Calculated properties

Q: What does MACE-MPA-0+D3(BJ) (machine-learned potential) give for Zn2ScGa3O8 (R-3m)?
A: The ΔEf is -2.25 eV per atom.

Task: estimate the DFT (PBEsol) result for Mg3Se2S (Cmc2_1).
Answer: ΔEf -1.29 eV per atom

Task: estimate the r2SCAN+D3(BJ) result for Hf2ZrS3Se3 (P3m1).
Answer: ΔEf -1.73 eV per atom

Task: estimate the PBE+D3(BJ) result for Hf2Te3S3 (Pm).
Answer: ΔEf -0.89 eV per atom

Q: What does DFT (PBEsol) give for ZrHf2TiO8 (C222) (remark: doubtful: it includes the strain energy of another functional's geometry)?
A: The ΔEf is -3.39 eV per atom.

Q: What does SCAN give for SnGeO4 (P2_1/c) (remark: doubtful: it includes the strain energy of another functional's geometry)?
A: The ΔEf is -1.86 eV per atom.

Q: What does DFT (PBE) give for Ru4Co2CuNiAl4 (C2/m)?
A: The ΔEf is -0.31 eV per atom.

Task: estimate the r2SCAN+rVV10 result for CdGeI4 (Pm) (remark: doubtful: it includes the strain energy of another functional's geometry).
Answer: ΔEf -0.76 eV per atom

Task: estimate the DFT (PBE) result for WGe2 (I4/mmm) (remark: doubtful: it includes the strain energy of another functional's geometry).
Answer: ΔEf 0.09 eV per atom

Task: estimate the MACE-MPA-0 (machine-learned potential) result for MoFeP (Pnma).
Answer: ΔEf -0.62 eV per atom

Task: estimate the DFT (PBE) result for AlCu (P4/mmm) (remark: doubtful: it includes the strain energy of another functional's geometry).
Answer: ΔEf -0.14 eV per atom
Experiment gives AlCu (η2, C2/m) a formation enthalpy of -39.9 kJ/mol.

Q: What does optB88-vdW give for RuO2 (P4_2/mnm)?
A: The ΔEf is -1.37 eV per atom.
Experiment gives RuO2 (P42/mnm) a formation enthalpy of -305.1 kJ/mol (298 K, Kubaschewski thermochemical tables).

Q: What does DFT-LDA give for herzenbergite (SnS) (remark: doubtful: it includes the strain energy of another functional's geometry)?
A: The ΔEf is -0.51 eV per atom.
When it is measured, the formation enthalpy is -0.518 eV/atom (298 K).

Q: What does DFT (PBEsol) give for Ti2CoNiSi2 (P2_1/m) (remark: doubtful: it includes the strain energy of another functional's geometry)?
A: The ΔEf is -0.89 eV per atom.

Task: estimate the PET-OMAD-S (machine-learned potential) result for BaCl2 (Pnma).
Answer: ΔEf -2.60 eV per atom
Experiment gives it a formation enthalpy of -858.5 kJ/mol, or -2.966 eV/atom (298 K, experimental value from the JANAF tables).

Task: estimate the SevenNet-0 (machine-learned potential) result for V2CAs MAX phase.
Answer: ΔEf -0.58 eV per atom

Task: estimate the DFT (PBE) result for Ga3P2Sb (P3m1) (remark: doubtful: it includes the strain energy of another functional's geometry).
Answer: ΔEf -0.23 eV per atom

Task: estimate the SevenNet-0 (machine-learned potential) result for Ti2Co3Ga (P63/mmc).
Answer: ΔEf -0.45 eV per atom

Task: estimate the DFT (PBE) result for a freestanding sheet of SnGeTe3Se.
Answer: ΔEf -0.01 eV per atom

Q: What does DFT (PBEsol) give for W2MoS8O (Cmmm)?
A: The ΔEf is -0.11 eV per atom.

Q: What does DFT (PBE) give for HfSnSi2O8 (I-4) (remark: doubtful: it includes the strain energy of another functional's geometry)?
A: The ΔEf is -2.57 eV per atom.

Task: estimate the PET-OMat-S (machine-learned potential) result for In5NP2As2 (R3m).
Answer: ΔEf -0.06 eV per atom

Task: estimate the MACE-MPA-0 (machine-learned potential) result for Hf3TiO8 (I-42m).
Answer: ΔEf -3.56 eV per atom

Q: What does DFT (PBE) give for PbZnO2 (P3121)?
A: The ΔEf is -1.14 eV per atom.